DFT results

[PBEsol] HfVS4 (hafnium vanadium sulfide) in R-3m: formation energy per atom = -0.9 eV/atom
[PBEsol] ZrTiNbN3 (zirconium titanium niobium nitride) in P3m1, sheared by +3.6% between the [11-20] and [0001] axes: mean nearest-neighbour (NN) spacing = 2.138 Å, shortest bond length from Ti to its first coordination sphere = 2.090 Å, maximum distance from Ti to its first-shell neighbors = 2.190 Å
[SevenNet-0 (machine-learned potential)] LiBiTi2O6 (lithium bismuth titanium oxide) in R3, biaxial ε_∥ = +2%, (0001) plane: ΔE vs. the undeformed cell = 6.605 meV/atom, average in-plane stress (σ_xx + σ_yy)/2 (tensile > 0) = 4.407 GPa
[r2SCAN] MoWS2Se2 in Pm: directionally averaged hole effective mass (harmonic mean) = 0.774 m_e
[LDA] Ti2Ba2N3F3 in Cm (remark: doubtful: it includes the strain energy of another functional's geometry): formation energy per atom = -2.4 eV/atom
[PET-MAD-S 1.6 (machine-learned potential)] orthorhombic Cu3LaBa2O7, biaxial ε_∥ = -2%, (001) plane: V/N = 13 Å3/atom
[r2SCAN] Pb7SSe3Te3 in Cm, +3% shear strain between [100] and [010] (remark: doubtful: the cells may differ in a second way, such as a distortion that only some of them made, so their differences needn't come from the stated change): calculated energy band gap = 0.8 eV
[PBE] CuAu-ordered Ga2SbAs, biaxial ε_∥ = -0.8%, (110) plane (remark: without LO-TO splitting): maximum zone-center phonon frequency (no LO-TO splitting) = 235 cm-1
[r2SCAN] LiCaGaAs2 (lithium calcium gallium arsenide) in P3m1, (0001) plane strained biaxially by -3.6%, remaining dimensions unchanged: ΔE vs. the undeformed cell = 25.42 meV/atom, average in-plane stress (σ_xx + σ_yy)/2 (tensile > 0) = -5.742 GPa
[PBE] Ba2ZrS4 in I4/mmm: calculated energy band gap = 0.6 eV
[PET-OMat-S (machine-learned potential)] intermetallic Sc2Ni2Sn in P4/mbm: V/N = 17 Å3/atom [observed: volume = 17.00 Å³/atom (diffraction)]
[HSE06@PBE] Al8Te2Se3S3 in Cm: calculated energy band gap = 1.8 eV
[PBE] PbCdTe2 (lead cadmium telluride) in R3m: directionally averaged hole effective mass (harmonic mean) = 0.516 m_e
[PBEsol] intermetallic MoNi in R-3m (remark: without LO-TO splitting): maximum zone-center phonon frequency (no LO-TO splitting) = 240 cm-1
[MACE-MPA-0 (machine-learned potential)] Fe3Ni3AsP2 in Pm: VRH shear modulus G = 62.29 GPa, Young's modulus (Voigt–Reuss–Hill average) = 165.8 GPa
[PET-MAD-S 1.6 (machine-learned potential)] CdZnTe2 (cadmium zinc telluride) in P-4m2: V/N = 32 Å3/atom
[PBE+U] Ba2LaMn4O8 (barium lanthanum manganese oxide) in Cmmm: formation energy per atom = -2.5 eV/atom
[Stillinger-Weber (force field)] Cd4ZnSe4Te in R3m, -1% uniaxial strain along [0001]: V/N = 28 Å3/atom
[r2SCAN] MoTe2 (molybdenum telluride), 2D slab, both in-plane lattice constants changed by +2.4%: valence band maximum below the vacuum level = 5.2 eV
[r2SCAN] B2NAs in P3m1: D(E) averaged from about 0.2 eV below to about 0.2 eV above E_F = 0.158 states/eV per atom
[r2SCAN] α-MoB2: formation energy per atom = -0.3 eV/atom [observed: formation enthalpy = -96.3 kJ/mol (hexagonal, 298 K)]
[PBE+D3(BJ)] Pt2SSe3 in P1: D(E) averaged from about 0.4 eV below to about 0.4 eV above E_F = 0.215 states/eV per atom, ΔE relative to the Pm configuration = 0.543 meV/atom
[WC] LiAgCl2 in P4/mmm (remark: doubtful: it includes the strain energy of another functional's geometry): formation energy per atom = -1.1 eV/atom
[PET-MAD-S 1.6 (machine-learned potential)] SnAs2S2Te2 in I-4m2: V/N = 25 Å3/atom